Computed values

MS2 predicts that MgAuGa (P-62m) (biaxially strained by +2% in the (11-20) plane, cell otherwise fixed) has a density of states within about 0.2 eV of the Fermi energy of 0.309 states/eV per atom.
DFT (PBE) gives HfTi2 (C2/m) (under uniaxial strain of +2.4% in the [001] direction) a density of states within about 0.2 eV of the Fermi energy of 1.110 states/eV per atom, a strain energy Es of 3.830 meV per atom and an applied uniaxial stress (σ > 0 for tension) of 2.694 GPa.
DFT-LDA gives Ag2YInTe4 (I-4) a mean atomic volume of 33 Å³ per atom.
PET-OMat-S (machine-learned potential) predicts that SmLaSb2Te2 (P4mm) (under biaxial strain of +0.75% in the (100) plane) has a strain energy Es of 0.950 meV per atom and an avg. in-plane stress (+ = tension) of 0.665 GPa.
DFT-LDA gives wurtzite CdSe (P63mc) a Debye temperature from elastic constants of 185.7 K. Measurements on it find a Debye temperature of 180 K.
DFT (PBEsol) gives Hf5CN4 (R-3m) a mean atomic volume of 12 Å³ per atom.
DFT (PBEsol) predicts that a freestanding sheet of ordered MoS1.5Se0.5 (+1.5% uniaxial strain along the shortest lattice vector, other dimensions fixed) has an electron effective mass of 0.47 m_e.
DFT-LDA gives MgSn2ZnO4 (P4/nmm) (at 2 gigapascals) an electron effective mass of 0.42 m_e.
HSE06 hybrid DFT predicts that a sheet of CuTe2Br (on the lattice of CuTe2Cl) has a calculated smallest direct gap of 2.102 eV.
PET-MAD-S 1.6 (machine-learned potential) gives YInSnMoS8 (I-4m2) (remark: without LO-TO splitting) a top zone-centre optical mode of 504 cm-1.
DFT (PBE) predicts that O3-type sodium chromium disulfide (R-3m) has a mean atomic volume of 18 Å³ per atom. In experiments on it, the volume is 17.67 Å³/atom (4 K, diffraction).
MACE-MPA-0 (machine-learned potential) gives a freestanding sheet of AsSbSeTe2 (biaxially strained in plane by +3%) a lowest zone-center optical phonon frequency (negative if imaginary) of 41.72 cm-1.
revPBE predicts that GeSi2N4 (Pm) (under biaxial strain of +2.4% in the (100) plane) has a calculated band-gap energy of 3.2 eV.
DFT (PBEsol) gives Mg5Zn3Se8 (R3m) an enthalpy of formation of -0.9 eV/atom.
LDA (VWN) gives TiVS3Se (P3m1) a magnetic moment of 0.1 μB/atom.
r²SCAN+rVV10 predicts that SnZnO2 (P4mm) (at 4.5 gigapascals) has a ΔV/V of -12.02 %.
PBE0 gives w-aluminum nitride ([0001] axis strained by +2%, remaining dimensions unchanged) a calculated band-gap energy of 6.2 eV. In the lab, unstrained AlN (wurtzite, P63mc) shows a band gap of 6.28 eV (300 K).
DFT (PBEsol) gives YBiIn2O6 (P-3m1) an orientationally averaged effective hole mass (harmonic average) of 1.691 m_e.
LDA (VWN) predicts that BaGa2B2 (I4/mmm) has a calculated band-gap energy of 0.0 eV.
DFT (PBEsol) predicts that Co2Ni2As3P (Pmm2) (at 20 gigapascals) has a unit-cell parameter a of 3.417 Å, a lattice parameter b of 4.778 Å, a c of 5.869 Å, a mass density of 8.507 g/cm3, a mean NN distance of 2.263 Å and a shortest bond length from Ni to its first coordination sphere of 2.277 Å.
DFT (PBE) gives beta-gallium(III) oxide (under biaxial strain of +1% in the (001) plane) a distance from Ga to its farthest first-shell neighbor of 2.124 Å and a relative change in the (001) interplanar spacing of -0.565 %.
PET-OMat-S+D3(BJ) (machine-learned potential) predicts that MgZn2O3 (P3m1) (under biaxial strain of -3% in the (10-10) plane) has a mean atomic volume of 12 Å³ per atom.
DFT (PBEsol) gives RuV3O8 (Cmmm) (remark: doubtful) a largest atomic spin magnetic moment of 0.274 μ_B.
DFT-LDA gives Cd3HgZnSe5 (Cc) (remark: doubtful: it includes the strain energy of another functional's geometry) an E − E(Cm order, 33% unlike pairs) of -3.102 meV per atom.
LAK gives MnGeN2 (manganese germanium nitride) (P3m1) (under biaxial strain of +2% in the (0001) plane) (remark: not the ground state) a density of states within about 0.2 eV of the Fermi energy of 0.247 states/eV per atom, a mean magnitude of the group velocity on the Fermi surface of 2.801 10⁵ m/s, a spin polarization P close to the Fermi level of -17.59 % and a largest atomic spin magnetic moment of 4.160 μ_B. As measured, unstrained MnGeN2 (Pna21) has an ordered moment of 3.5 μB (for Mn, 298 K).
r²SCAN+rVV10 predicts that Ba2CaTi3O9 (P-3m1) has an enthalpy of formation of -3.5 eV/atom.
HSE06@PBE gives WMo3S4Se4 (P3m1) a calculated smallest direct gap of 1.631 eV.
rev-vdW-DF2 gives ordered Ti0.5Zr0.5Te2 (P2/m) (under uniaxial strain of +1.2% in the [010] direction) a distance from Ti to its farthest first-shell neighbor of 2.805 Å and an average transverse strain of -0.291 %.
DFT (PBEsol) predicts that CaMnFeP2 (I-4m2) has a density of states within about 0.2 eV of the Fermi energy of 0.850 states/eV per atom.
DFT (PBEsol) gives rock-salt rubidium chloride (Fm-3m) an enthalpy of formation of -2.0 eV/atom. When it is measured, the formation enthalpy is -435.4 kJ/mol (298 K).
MACE-MPA-0 (machine-learned potential) gives Pd2PtNi5 (Cmmm) a lowest zone-center optical phonon frequency (negative if imaginary) of 85.04 cm-1.
r2SCAN meta-GGA gives HgSe2 (Pa-3) a density of states within about 0.4 eV of the Fermi energy of 0.151 states/eV per atom.